{"compound": "CuGaOS", "space_group": "P21/c", "system": "(110) surface, 8.9 Å film", "method": "DFT-r2SCAN", "ionization potential [eV]": 5.54}
{"compound": "(1 1 0)-oriented L21 MnRu2Sn surface", "system": "4.3 Å film", "method": "DFT-r2SCAN", "remark": "not the ground state; doubtful", "density of states within about 0.2 eV of the Fermi level [states/eV per atom]": 0.782, "spin polarisation near the Fermi level [%]": 37.09, "largest spin moment on one atom [μB]": 4.080}
{"compound": "trigonal Rb2KTaNb2O9", "space_group": "P3m1, trigonal", "method": "DFT-HSE06", "energy of formation [eV per atom]": -2.58}
{"compound": "rhombohedral zinc selenide", "space_group": "R3m, rhombohedral", "system": "neutral vacancy on the Zn sublattice (V_Zn) (site 2 of 4), 32-atom cell", "method": "DD-r²SCANH", "remark": "doubtful: the moment doesn't fit the electron count, so bands are partly filled on this k-mesh", "calculated widest gap near the Fermi level [eV]": 2.034, "calculated gap between filled and empty levels [eV]": 0.000, "net spin moment of the cell [μB]": 0.750, "largest spin moment on one atom [μB]": 0.246, "lab value": "undoped ZnSe (zincblende, F-43m): band gap 2.67 eV"}
{"compound": "orthorhombic silver(II) fluoride", "space_group": "Immm, orthorhombic", "method": "rev-vdW-DF2", "volume [Å³ per atom]": 14.6, "lab value": "AgF2 (Pbca): volume 13.59 Å³/atom (diffraction)"}
{"compound": "AuAsO4", "space_group": "I-4", "system": "neutral As vacancy, 48-atom cell", "method": "PBEsol+SOC", "remark": "doubtful: the moment doesn't fit the electron count, so bands are partly filled on this k-mesh", "net spin moment of the cell [μB]": 4.839, "largest spin moment on one atom [μB]": 0.784, "largest orbital moment on one atom, in size [μB]": 0.011}
{"compound": "TiVCl6", "space_group": "C2/m", "method": "DFT-r2SCAN", "calculated widest gap near the Fermi level [eV]": 0.549, "calculated gap between filled and empty levels [eV]": 0.549}
{"compound": "orthorhombic ordered Hf1.5Ti1.5Al", "space_group": "Pmmm, orthorhombic", "system": "Sn incorporated on the Al sublattice (Sn_Al), 1 in 8", "method": "DFT-r2SCAN", "density of states within about 0.4 eV of the Fermi level [states/eV per atom]": 0.980}
{"compound": "orthorhombic ZrTa2Ge6", "space_group": "C222, orthorhombic", "method": "DFT-r2SCAN", "density of states within about 0.4 eV of the Fermi level [states/eV per atom]": 0.262, "energy of mixing from ZrGe2 and TaGe2 in the P6222 structure [meV/atom]": -13.88}
{"compound": "(0 1 0)-oriented orthorhombic ZrRhGe surface", "space_group": "Pnma, orthorhombic", "system": "6.0 Å film", "method": "vdW-DF2", "remark": "doubtful: it includes the strain energy of another functional's geometry", "surface energy [J/m²]": 1.37}
{"compound": "tetragonal B4PAsSb2", "space_group": "I-42m, tetragonal", "system": "neutral antisite As on the P sublattice (As_P), 40-atom cell, from the pure elements", "method": "DFT-PBEsol", "defect formation energy [eV]": 0.64}
{"compound": "hexagonal Y6Ga2Al", "space_group": "P-62m, hexagonal", "system": "neutral vacancy on the Y sublattice (V_Y) (12-fold site), 27-atom cell", "method": "SOGGA", "density of states within about 0.4 eV of the Fermi level [states/eV per atom]": 1.262}
{"compound": "hexagonal ordered Ta0.5Nb0.5Co2", "space_group": "P-6m2, hexagonal", "system": "neutral vacancy on the Ta sublattice (V_Ta), 36-atom cell, from the pure elements", "method": "r²SCAN+rVV10", "defect formation energy [eV]": 2.45}
{"compound": "hexagonal Rh3Co", "space_group": "P6_3/mmc, hexagonal", "system": "Pt incorporated on the Rh sublattice (Pt_Rh), 1 in 18", "method": "PBEsol+DMFT", "largest lasting moment of a d shell in the paramagnet [μB]": 1.160, "largest instantaneous moment of a d shell [μB]": 1.799}
{"compound": "ScZrGa4", "space_group": "Imm2", "system": "(010) surface, 6.6 Å film", "method": "rev-vdW-DF2", "work function [eV]": 4.56}
{"compound": "MgSc4Ag5", "space_group": "P4/mmm", "method": "PET-OMat-S (machine-learned potential)", "energy of formation [eV per atom]": -0.28}